Ba2CaTi3O9 (P4/mmm), (001) in-plane biaxial strain of +1% by DFT (PBE) => total energy per atom referenced to zero strain 2.429 meV/atom, direction-averaged in-plane stress σip (positive for tension) 3.142 GPa
elemental bismuth (Bi) (Fm-3m) by PET-OMat-S (machine-learned potential) => bulk modulus 48 GPa; vs lab value: Bi (R-3m): bulk modulus = 31.3 GPa (293 K)
Gd2CoGa4Al4 (P4/mmm), sheared by +3.6% between the [110] and [001] axes by DFT (PBE) => mean nearest-neighbour (NN) spacing 2.721 Å, d_min(Co–first shell) 2.462 Å, distance from cobalt to the furthest atom in its first coordination sphere 2.520 Å
BTaC2 (P3m1) by TPSS => density of states N(E) averaged over approximately EF ± 0.2 eV 0.426 states/eV per atom
ScBAl2N4 (P-42m) by DFT (PBE) => computed direct band gap 2.696 eV
manganese(II) telluride (MnTe) (P63/mmc), (0001) in-plane biaxial strain of -1.5% by AM05 => volume per atom 21.3 Å3/atom; vs lab value: unstrained MnTe (Fm-3m): volume = 26.73 Å³/atom (diffraction)
BaCoGe2 (Pnma) by DFT (PBE) => volume per atom 23.8 Å3/atom
palladium monosilicide (PdSi) (Pmmn) by DFT (PBEsol) => volume per atom 13.9 Å3/atom; vs lab value: PdSi (Pnma): volume = 14.65 Å³/atom (diffraction)
Ta5V3N8 (Fmm2), sheared by +2.25% between the [001] and [100] axes by DFT (PBE) => density of states N(E) averaged over approximately EF ± 0.4 eV 0.128 states/eV per atom, total energy per atom referenced to zero strain 3.609 meV/atom, stress in shear 5.042 GPa
LaNiBN (P4/nmm), (110) in-plane biaxial strain of +0.8% by CHGNet 0.3.0 (machine-learned potential) => volume per atom 13.2 Å3/atom; vs lab value: unstrained LaNiBN (P4/nmm): volume = 13.29 Å³/atom (diffraction)
InGa2P2As (P3m1) by DFT (PBEsol) => a-axis lattice constant 4.000 Å, unit-cell parameter c 9.825 Å, density 4.771 g/cc, mean nearest-neighbour (NN) spacing 2.393 Å
trirutile-type lithium hexafluorotitanate by mBJ => computed band-gap energy 5.97 eV
WSSe (R3m) by PBE+D3(BJ) => softest optical mode frequency at q = 0 (negative if unstable) 201.3 cm^-1
Ru2PtNi (P2/m) by rev-vdW-DF2 => density of states N(E) averaged over approximately EF ± 0.2 eV 1.540 states/eV per atom, mean magnitude of the group velocity on the Fermi surface 3.043 10⁵ m/s
InYAlN3 (Cm) by PET-OMAD-S (machine-learned potential) (remark: without LO-TO splitting) => highest phonon wavenumber at q = 0 (without LO–TO splitting) 718 cm^-1
Pt2Co2GeSi3 (Pm) by MACE-MPA-0 (machine-learned potential) => E_f -0.54 eV atom⁻¹